Calculated properties

Calculations on ordered AlP0.5As0.5 [P21/m] with DFT-PBEsol yield a mean atomic volume of 22 Å³ per atom.

In experiments on TaIr (Pmma), the volume is 15.47 Å³/atom (diffraction). Calculations on TaIr [Cmmm] with DFT-HSE06 yield a mean atomic volume of 16 Å³ per atom.

Calculations on ordered Nb0.5Ta0.5Al3 [C2/m] with DFT-PBEsol yield a mean atomic volume of 16 Å³ per atom.

Calculations on ZnPb3Sn2Te6 [C2/m] with PET-OMAD-S (machine-learned potential) yield a mean atomic volume of 31 Å³ per atom.